Compound, Space group, Case, experiment, Method, Remark, Result
NaBrF2, P63/mmc, "-1.5% uniaxial strain along [0001], other dimensions held", -, PBEsol, -, static dielectric constant 6.2
tetragonal SrMg2H6, #123, external pressure of 16 GPa, -, r2SCAN, without LO-TO splitting, highest zone-center phonon frequency 2364 cm⁻¹
monoclinic HfSnPt2Se8, #10, -, -, rVV10, -, formation energy -0.53 eV per atom
triclinic Zr2Ta3Nb3O12, #1, -, -, SevenNet-0 (machine-learned potential), -, bulk modulus 115 GPa
fergusonite lanthanum niobate, #15, -, "band gap 4.35 eV (monoclinic fergusonite, powder, UV-vis diffuse reflectance)", r2SCAN, doubtful, computed band gap 4.78 eV
rhombohedral HgPbF6, #148, -, -, vdW-DF2, -, volume 16.9 Å³ per atom
cubic NbPt3, #221, (001)-plane biaxial strain: +0.5%, -, r2SCAN+SOC, -, "density of states within about 0.2 eV of the Fermi level 1.295 states/eV per atom; mean Fermi velocity 2.279 10⁵ m/s; energy relative to the unstrained cell 0.730 meV/atom; mean in-plane stress, positive in tension 1.479 GPa"
Sr2OsH6, Fm-3m, -, -, LDA, -, static dielectric constant 10.2